DFT results

According to r²SCAN+D3(BJ)-ATM, LaRb₃Cl₆ in R3̄, #148 (remark: doubtful) has a hole conductivity effective mass (directional harmonic mean) of 5.299 m0.

According to GGA-PBEsol, AlTiH₆ in R3̄, #148 (on the lattice of CrAlH6) has a net magnetic moment μ of 0.12 μ_B/atom.

At the GGA-PBEsol level, NiPtMo₂ in Pmmm, #47 shows an E_f of -0.17 eV/atom.

At the GGA-PBEsol level, NiCoPd₂Ca₂P₄ in C222, #21 (remark: without LO-TO splitting) shows a maximum zone-center phonon frequency (no LO-TO splitting) of 411 1/cm.

According to HSE06, AlCu₂Ni in P4/mmm, #123 has an average DOS within approximately ±0.2 eV of the Fermi level of 0.321 states/eV per atom and a mean Fermi speed of 8.079 10⁵ m/s.

At the r²SCAN level, molybdenum phosphide in P6̄m2, #187 shows a C33 of 513.5 GPa, a C44 of 173.9 GPa, a ν (Hill average) of 0.239, a polycrystalline longitudinal sound velocity of 7.613 km s⁻¹, a polycrystalline transverse sound velocity of 4.460 km s⁻¹ and a Debye temperature ΘD from the average sound velocity of 604.7 K. Experimentally, it has a Debye temperature of 573 K (hexagonal WC-type, single crystal, calorimetric, specific heat).

At the r²SCAN level, thallium hexafluoroarsenate in R3̄, #148 (+3% biaxial strain in the (11-20) plane) (remark: doubtful: two programs disagree under PBEsol) shows a lowest Γ-point phonon frequency excluding acoustic modes (imaginary reported as negative) of 35.98 1/cm.

At the r²SCAN level, Ra2LaBiO6 in R-3 (remark: without LO-TO splitting) shows a maximum zone-center phonon frequency (no LO-TO splitting) of 651 1/cm.

According to HSE06, Sc₃Cu₃SiSe₈ in P4̄, #81 (remark: without LO-TO splitting) has a maximum zone-center phonon frequency (no LO-TO splitting) of 423 1/cm.

At the HSE06 level, Al₃GaLa in I4mm, #107 shows a V/N of 20.7 Å3/atom.

At the r²SCAN level, Zn₂CuTi₃ in P4/mmm, #123 shows a V/N of 15.0 Å3/atom.

According to GGA-PBEsol, InAlSc₂O₆ in P2₁/c, #14 has a static εr of 29.7.